Computed values

crystal; space group; system; experiment; theory; remark; result
LiNi2Be; Fm-3m; (110) surface, no spin; -; GGA-PBEsol; -; WF 3.73 eV
Al2Zr5N8; P-3m1; -; -; r2SCAN meta-GGA; -; enthalpy of formation -1.70 eV per atom
KMo3Se3; P63/m; -; -; r2SCAN meta-GGA; -; net spin moment 0.00 μB/atom
Be3Se2S; Cmc21; -; -; HSE06 hybrid DFT; -; enthalpy of formation -1.01 eV per atom
WRuOs; Cmcm; -; -; r2SCAN meta-GGA; -; "theoretical density 18.17 g cm⁻³; energy relative to competing phases 40 meV/atom; E_coh per atom 7.47 eV per atom; density of states at the Fermi level 0.72 per eV per atom"
VP2O6; C2/c; element: V; -; harmonic phonons in HSE06 (as a correction to r²SCAN's, with PBEsol+U's Born charges); -; "minimum Γ-point optical mode frequency with the HSE06 hybrid functional (imaginary modes negative) 100 cm^-1; HSE06 hybrid-functional frequency of the top Gamma-point mode excluding the LO shift 1291 cm^-1; phonon ω_min over cell-doubling q (HSE06, < 0 if imaginary) 64 cm^-1; HSE06 most negative phonon frequency (0 if no imaginary modes) 0 cm^-1; HSE06 maximum phonon frequency ω_max 1382 cm^-1; HSE06 mean phonon frequency ⟨ω⟩ 537 cm^-1"
Ag2BiNi2(AsO4)3; I41/acd; (101) surface; -; r²SCAN+U; may be polar; specific surface energy 0.97 J m⁻²
RbBa4(AsO4)3; P63; -; -; r²SCAN0; -; calculated E_gap 6.12 eV
Zr3NbNi2; Fd-3m; spin-orbit: if heavy; -; linear response in r²SCAN; -; electron-phonon coupling strength 1.16
PbSb3OSe2S2F; C2/m; -; -; r²SCAN+rVV10; -; "shear elastic modulus 16 GPa; modulus of elasticity in tension 42 GPa"
Pd4ZnAl3; I4/mmm; -; -; r2SCAN meta-GGA; -; net spin moment 0.00 μB/atom
Si; Ia-3; -; -; time-dependent r²SCAN; -; main EELS peak energy (TDDFT) 17.5 eV
Ra4Ba4PtHf7O24; P3m1; -; -; r²SCAN+rVV10; -; compression modulus 149 GPa
AgInTeSe; I212121; -; -; HSE06 hybrid DFT; -; calculated minimum direct band gap 0.92 eV
Mg3HfNi8Ga4; P-6m2; -; -; r2SCAN meta-GGA; -; "percentage of the positive CTE contribution offset by negative-Grüneisen modes at 300 K (r2SCAN) 0.00 %; mean linear thermal expansion coefficient at 300 K within the full quasi-harmonic approximation (r2SCAN) 14.7 ppm/K"
LiInO2; R-3m; -; LiInO2 (I41/amd): optical gap 4.0 eV (from a Tauc plot, at an unstated temperature, by diffuse reflectance, on a powder); HSE06 hybrid DFT; -; "calculated minimum direct band gap 4.15 eV; calculated band gap with SOC 4.04 eV; theoretical density 5.87 g cm⁻³; energy relative to competing phases 21 meV/atom"
Ga2AlV3O12; C2/m; -; -; r²SCAN+U; -; compression modulus 167 GPa
YScTe2Se2; P-1; -; -; r2SCAN meta-GGA; -; net spin moment 0.00 μB/atom
Cs4Ba3Bi(CO3)4SeF3; P-6m2; -; -; HSE06 with spin-orbit coupling; -; "HSE06 spin splitting at the conduction band minimum 12 meV; HSE06 band gap including spin-orbit coupling 0.31 eV; HSE06 spin splitting at the valence band maximum 0.000 meV; HSE06+SOC band gap indirectness (E_dir − Eg) 0.00 eV; valley splitting at the valence band maximum (HSE06) 0.000 meV"
L12 TaCo3; -; double counting: fixed, bands: r2scan, kelvin: 600; -; r²SCAN+DMFT at 600 K with a fixed double counting; with mostly assumed scattering; electronic thermal conductivity κe in the paramagnetic state at 600 K from DMFT 35.8 W/m-K
K2BaHgSb2; Pmc21; -; -; HSE06 with spin-orbit coupling; -; "HSE06 Rashba coefficient αR at the CBM 1.24 eV Å; HSE06 single-axis weight of the spin polarisation at the bottom of the conduction band 100 %; overall uniaxial spin fraction at the conduction band minimum in HSE06 100 %; valley splitting at the valence band maximum (HSE06) 0.000 meV; HSE06+SOC band gap indirectness (E_dir − Eg) 0.00 eV"
ScO; Fm-3m; at: X; -; r²SCAN, harmonic; -; "softest optical mode frequency at the Γ point (r2SCAN, negative for an unstable mode) 481 cm^-1; r2SCAN wavenumber of the highest optical mode at Γ excluding the non-analytical term 481 cm^-1; lowest r2SCAN vibrational frequency among modes that double the unit cell (negative for an imaginary mode) 123 cm^-1; r2SCAN most negative phonon frequency (0 if no imaginary modes) 0 cm^-1; phonon cutoff frequency from r2SCAN 481 cm^-1; average phonon frequency (r2SCAN) 309 cm^-1"
BeGa2SnO6; Pnma; -; -; HSE06 hybrid DFT; -; calculated E_gap 4.38 eV
Ga4Sb3P; I-42m; -; -; HSE06 hybrid DFT; -; calculated E_gap 1.05 eV